First-principles data

crystal, space group, system, theory, result, measured
IrLaSi3, "I4mm, tetragonal", compare: mixture, DFT-PBEsol, volume in PBEsol 17.77 Å³ per atom; formation energy in PBEsol -0.915 eV per atom, volume 18.04 Å³/atom (diffraction)
Be2YNaF8, "I-4m2, tetragonal", -, hybrid DFT (HSE06), calculated least direct gap 10.39 eV; density 3.33 g/cm³; energy above competing phases -18 meV/atom, -
BePO3F, "P2221, orthorhombic", -, r2SCAN+rVV10, volume 11.8 Å³ per atom, -
Mn2CN3, "R-3m, rhombohedral", -, DFT (r2SCAN), formation energy -0.34 eV per atom, -